With DFT (LDA), we obtain for BaSr₂CaS₄ (barium strontium calcium sulfide) (space group Cmmm) (remark: doubtful: it includes the strain energy of another functional's geometry) an energy of mixing from BaSr3S4 and BaCa3S4 in the Cmmm structure of -6.735 meV/atom.
With DFT (LDA), we obtain for Sr₂CsO₆I (space group R3̄) a volume of 17.2 Å³/atom.
Calculations on RbCdP (rubidium cadmium phosphide) (space group P6̄m2) (on the lattice of CsCdP) with LDA (VWN) yield a computed band gap of 0.00 eV.
Calculations on LaFeNiSi2 (space group I-4m2) with PBEsol+SOC yield a density of states within about 0.2 eV of the Fermi level of 0.814 states/eV per atom.
With HISS, we obtain for Cu₃N (copper nitride) (space group Pm3̄m) (+0.75% biaxial strain in the (001) plane) a volume of 14.0 Å³/atom. Experiment gives unstrained Cu3N (Pm-3m) a volume of 13.87 Å³/atom (diffraction).
Calculations on Ga₃In₃NPSb₄ (space group Pmm2) with DFT (r2SCAN) (remark: doubtful: the cell and its end members may not have kept one structure) yield an energy of mixing from In6NPSb4 and Ga6NPSb4 in the Pmm2 structure of 35.71 meV/atom.
With DFT (LDA), we obtain for SnGe2Si3N8 (space group R-3m) an elastic constant C13 of 80.77 GPa, an elastic constant C33 of 584.0 GPa, an elastic constant C44 of 184.5 GPa, a Poisson's ratio (Hill average) of 0.186, a Vickers hardness (empirical estimate) of 30.37 GPa and a longitudinal speed of sound in a polycrystal of 9.445 km/s.
Calculations on W2Nb (space group Cmmm) with vdW-DF-cx yield a density of states within about 0.2 eV of the Fermi level of 0.446 states/eV per atom.
With DFT (r2SCAN), we obtain for Cd₃S₂Te (space group P3m1) a volume of 28.4 Å³/atom.
Calculations on AgMnO₂ (silver manganese oxide) (space group C2/m) with MS-PBEl (remark: not the ground state) yield a largest spin moment on one atom of 3.710 μB.
Calculations on the Ti-Ni-Pd compound Ti₂NiPd₂ (space group Cm) with EAM (force field) yield a shear modulus (Hill average) of 32.36 GPa, a Young's modulus (Hill average) of 89.58 GPa, a highest zone-centre vibration of the computed cell of 285.2 cm⁻¹, a Poisson's ratio (Hill average) of 0.384, a longitudinal speed of sound in a polycrystal of 4.666 km/s and a transverse speed of sound in a polycrystal of 2.025 km/s.
With hybrid DFT (HSE06), we obtain for SnHg₂ZnS₄ (tin mercury zinc sulfide) (space group I4̄2m) a computed band gap of 1.11 eV.
With DFT (r2SCAN), we obtain for CaLa₂ZrO₆ (calcium lanthanum zirconium oxide) (space group R3̄) (remark: doubtful) an electron effective mass of 3.51 m_e.
Calculations on Mg₄RbP₂As (space group P4/mmm) with DFT (r2SCAN) (remark: without LO-TO splitting) yield a highest zone-center phonon of 356 cm-1.
Calculations on BSeCl (space group Amm2) with HISS yield a computed smallest direct gap of 3.333 eV.
Calculations on the Fe-Ir-Zn compound Fe₂IrZn (space group P4/mmm) with DFT (r2SCAN) yield a density of states within about 0.2 eV of the Fermi level of 0.440 states/eV per atom, a mean Fermi velocity of 4.906 10⁵ m/s, a spin polarisation near the Fermi level of -31.47 % and a largest spin moment on one atom of 3.062 μB.
Calculations on TeSe7O18 (space group R3) with r²SCAN+D3(BJ) yield a formation energy of -0.66 eV/atom.
Calculations on Na₂CaCl₄ (sodium calcium chloride) (space group Cmmm) with DFT (r2SCAN) (remark: without LO-TO splitting) yield a highest zone-center phonon of 267 cm-1.
Calculations on Mg₂Rb₂PAs (space group P4mm) with DFT-PBEsol yield a hole mass (harmonic mean over directions) of 0.641 m_e, a shear modulus (Hill average) of 18.45 GPa, a Young's modulus (Hill average) of 45.01 GPa, an elastic constant C11 of 68.26 GPa and an elastic constant C12 of 8.90 GPa.
Calculations on CrLi₂OF₅ (space group Cm) with revPBE0 yield a computed band gap of 5.15 eV.
With MACE-MPA-0 (machine-learned potential), we obtain for the Ba-Mg-Au-Al compound BaMgAu₂Al₂ (space group P3̄m1) a volume of 23.3 Å³/atom.
With mBEEF, we obtain for the Sc-La-Pt-Al compound ScLaPt₂Al₂ (space group P3̄m1) a volume of 20.0 Å³/atom.
Calculations on the Mg-Rh-Cu compound MgRhCu₂ (space group P4/mmm) with DFT-PBEsol yield a bulk modulus of 144 GPa.
With DFT-PBEsol, we obtain for CuSbTe (space group Pmn2₁) a density of states within about 0.2 eV of the Fermi level of 0.383 states/eV per atom, a shear modulus (Hill average) of 22.43 GPa, a Young's modulus (Hill average) of 60.86 GPa, a Drude plasma energy (mean over directions) of 4.326 eV, a resistivity times mean free path, ρλ (mean over directions) of 18.42 10⁻¹⁶ Ω m² and a Poisson's ratio (Hill average) of 0.357.
Calculations on the Ca-Ag-In compound CaAgIn₂ (space group R3m) with optB88-vdW yield a volume of 26.3 Å³/atom.
With DD-RSH-CAM, we obtain for Al₂GaP₂Sb (space group I4̄m2) (-3.6% uniaxial strain along [001]) a computed smallest direct gap of 1.609 eV.
With rev-vdW-DF2, we obtain for GaLiSeS (space group I2₁2₁2₁) a hole mass (harmonic mean over directions) of 0.521 m_e, a highest zone-centre vibration of the computed cell of 372.6 cm⁻¹ and an energy of mixing from LiGaS2 and LiGaSe2 in the I-42d structure of 4.474 meV/atom.
With PET-MAD-S 1.6+D3(BJ) (machine-learned potential), we obtain for SiGeCl₄ (space group Pmn2₁) a volume of 28.4 Å³/atom.
Calculations on PbSnC₂Si₈ (space group P1) with SevenNet-l3i5 (machine-learned potential) yield an elastic Debye temperature of 304.8 K.
Calculations on Al₄PAs₂Sb (space group P4̄2m) with DFT (r2SCAN) yield a lowest optical phonon at the zone centre (negative if imaginary) of 92.96 cm⁻¹, a mean lattice thermal conductivity at 300 K of 45.52 W/(m K), a lattice thermal conductivity across the c axis at 300 K of 44.60 W/(m K), a lattice thermal conductivity along the c axis at 300 K of 47.34 W/(m K) and a mean lattice thermal conductivity at 300 K with a single isotope of each element of 46.66 W/(m K).
Calculations on ScAgS₂ (scandium silver sulfide) (space group P4̄2₁m) with DFT-PBEsol yield a computed band gap of 0.71 eV.
Calculations on HfV3P2 (space group I4mm) (-1.5% biaxial strain in the (110) plane) with PET-OMAD-S (machine-learned potential) yield an energy relative to the unstrained cell of 8.708 meV/atom and a mean in-plane stress, positive in tension of -7.011 GPa.